Simulation summary

When PbSb2S4 (space group R-3m) is calculated with HSE, the theoretical E_gap is 1.0 eV. When PbSb2S4 (zinkenite, F5_6 orthorhombic, Pnma) is measured, the band gap is 1.38 eV (77 K, photoconductivity spectra).

We ran OFR2 on cubic La3SnO (space group Pm-3m) (+1.6% isotropic strain within the (001) plane) and found that its theoretical E_gap is 0.0 eV.

When tetragonal RbNaIn2Si2 (space group P4mm) is calculated with HSE12s, the theoretical E_gap is 0.0 eV.

When tetragonal Hg5S4Se (space group I4/mmm) is calculated with HISS, the theoretical E_gap is 0.0 eV.

We ran M08-HX on monoclinic Cd2HgS2Se (space group Cm) and found that its theoretical E_gap is 3.5 eV.

When tetragonal ZnTl2Se4 (space group P-42m) is calculated with mBJ, the theoretical E_gap is 0.8 eV.

We ran DD-RSH-CAM on tetragonal Cu2AlGaTe4 (space group I-4) and found that its theoretical E_gap is 1.8 eV. In experiments on Cu2AlGaTe4 (alloy, I-42d), the band gap is 1.45 eV (nanostructure).

We ran HSE03 on tetragonal Sc2Se (space group P4/nmm) (fixed Sc2S cell) and found that its theoretical E_gap is 0.0 eV.

We ran RS-DDH on monoclinic VH4O2BrCl (space group Cm) (remark: not the ground state) and found that its theoretical E_gap is 4.8 eV.

When orthorhombic AgCuSn (space group Pmc21) is calculated with GGA-PBEsol, the theoretical E_gap is 0.0 eV.

When hexagonal Sc2ZrO (space group P63/mmc) is calculated with vdW-DF3-opt1, the theoretical E_gap is 0.0 eV.

When tetragonal MnNi2AuN (space group P4/mmm) is calculated with HSE, the theoretical E_gap is 0.0 eV.

We ran PBE0 on GaAlB2P4 (space group Pm) (-2.4% biaxial strain in the (100) plane, other dimensions held) and found that its theoretical E_gap is 1.6 eV.

When Zr2SnC MAX phase (space group P63/mmc) is calculated with MS2, the theoretical E_gap is 0.0 eV.

When monoclinic Nb2TiMo (space group C2/m) is calculated with LDA (VWN), the theoretical E_gap is 0.0 eV.

We ran HSE on orthorhombic Pb3GeO (space group Imma) and found that its theoretical E_gap is 0.0 eV.

We ran GGA-PBEsol on trigonal B4NP3 (space group P3m1) and found that its theoretical E_gap is 0.4 eV.

When tetragonal LiZnSbO4 (space group I-4) is calculated with M06, the theoretical E_gap is 4.6 eV.

When monoclinic Ga2SeS (space group Cm) is calculated with r²SCAN+D3(BJ) (remark: doubtful: two programs disagree under rev-vdW-DF2), the theoretical E_gap is 1.4 eV.

When NbIr3 (space group Pm-3m) (+2% uniaxial strain along [110]) is calculated with PBEsol+DMFT, the theoretical E_gap is 0.0 eV.

When monoclinic CsRbBi2S4 (space group C2) is calculated with TASK, the theoretical E_gap is 3.1 eV.

We ran GFN1-xTB (tight binding) on TiSi3C4 (space group P-4m2) (at 16 GPa) and found that its theoretical E_gap is 0.8 eV.

We ran r²SCAN on orthorhombic MgHg3SeTe3 (space group Amm2) and found that its theoretical E_gap is 0.0 eV.

We ran HSE on tetragonal ZrVBi (space group I4/mmm) (fixed ZrVSb cell) and found that its theoretical E_gap is 0.0 eV.